Calculated properties

tetragonal Ba3PtO4 [No. 139], Li dopant on a Pt site, sublattice concentration 1/4 / LDA (remark: doubtful: it includes the strain energy of another functional's geometry) / substitution energy 0.00 eV
monoclinic Sr4Ca2SnGeTe8 [No. 12] / GGA-PBEsol / formation energy -1.28 eV/atom
VFeGa, (110) slab, about 10 Å thick, with aluminum in place of the outermost gallium / PBEsol+DMFT / largest long-lived d-shell local moment in the paramagnetic state 0.563 μ_B / max. d-shell μ_inst 1.931 μ_B / quasi-particle mass in units of the bare band mass 1.546
tetragonal Ag2ClBr [No. 122], (110) surface plane, film 6.4 angstroms in thickness / GGA-PBEsol / surface energy 0.06 J m-2
tetragonal RbK2NbO4 [No. 121] / r²SCAN (remark: doubtful) / reciprocal of the direction-averaged inverse hole effective mass 3.929 m₀
triclinic Na2SVO4F3 [No. 2], neutral vacancy on the Na sublattice (next to 2 F and 5 O), simulation box of 44 atoms / GGA-PBEsol / net magnetic moment of the simulation cell (spin only) 7 μ_B / maximum site-projected spin moment 1.471 μ_B
hexagonal palladium monotelluride, (10-10) surface plane, film 7.2 angstroms in thickness / GGA-PBEsol / work function φ 4.76 eV
triclinic MnWO4 (manganese tungsten oxide) [No. 2] / HISS / maximum site-projected spin moment 4.338 μ_B [experiment: MnWO4 (wolframite, monoclinic P2/c): ordered moment 4.5 μB (for Mn, 9 K, neutron diffraction)]
tetragonal Co9Se8 [No. 139], neutral Co self-interstitial, 34-atom supercell, Co-rich conditions / rev-vdW-DF2 (remark: doubtful: it includes the strain energy of another functional's geometry) / formation energy 1.44 eV
cubic TiNbMoCo [No. 216] / GGA-PBEsol / lattice parameter a 6.143 Å
rhombohedral YSc2AlN4 [No. 166], neutral antisite Al on the Y sublattice, 32-atom supercell, elemental reference states / HSE06 (remark: doubtful: it includes the strain energy of another functional's geometry) / formation energy 1.90 eV
Cd5ZnS2Te4 [P3m1], neutral Cd interstitial, 48-atom cell, from the pure elements / GGA-PBEsol / formation energy 1.67 eV